## Y4Fe4Co12B3C [P-6m2]
DFT-r2SCAN results
formation energy per atom: -0.21 eV/atom

## LaMg2Si2 [P4/mmm]
DFT-r2SCAN results
bulk modulus B0: 70 GPa

## Ca2(CN2)I2 [C2/m]
DD-RSH-CAM with spin-orbit coupling results
calculated band gap: 6.04 eV

## (NS2F4)(AsF6) [P21]
r²SCAN+D4 results
atomic volume: 15.1 A^3/atom
measured: (NS2F4)(AsF6) (Pbca): volume = 15.87 Å³/atom (diffraction)

## NbVF6 [Fm-3m]
DFT-PBE results
atomic volume: 16.4 A^3/atom

## CsGaSe3 [P21/c]
r²SCAN+rVV10 results
exothermicity of the O2 uptake reaction: 4.40 eV per molecule
gravimetric O2 uptake in the first step: 5.5 %

## Cr4Si2N7 [P-3m1]
DFT-r2SCAN results
net spin moment: 0.00 μB/atom

## Ar2LaMoF6 [Fm-3m]
r²SCAN+U results
highest magnetic moment on any atom: 1.78 μB
net magnetization: 0.00 T
lowest energy among non-FM spin configurations, referenced to FM: -1 meV per magnetic atom

## CsGaF4 [I41/amd]
DFT-HSE06 results
net spin moment: 0.00 μB/atom

## Hg3Cl2 [Pa-3]
r²SCAN+rVV10 results
net spin moment: 0.00 μB/atom

## Sc2Ni2Ge [P4/mbm]
DFT-r2SCAN results
formation energy per atom: -0.57 eV/atom

## Ti2FeOs [Fm-3m]
DFT-r2SCAN results
formation energy per atom: -0.51 eV/atom

## cubic BaPbO3
DFT-r2SCAN results
atomic volume: 15.8 A^3/atom
measured: BaPbO3 (C2/m): volume = 15.47 Å³/atom (diffraction)

## Cs3Sb7 [P21]
r²SCAN+rVV10 results
net spin moment: 0.00 μB/atom

## Ca2CrCl6 [P-1]
r²SCAN+rVV10 results
atomic volume: 24.2 A^3/atom

## Y4CI5 [C2/m]
r²SCAN+rVV10 results
formation energy per atom: -1.32 eV/atom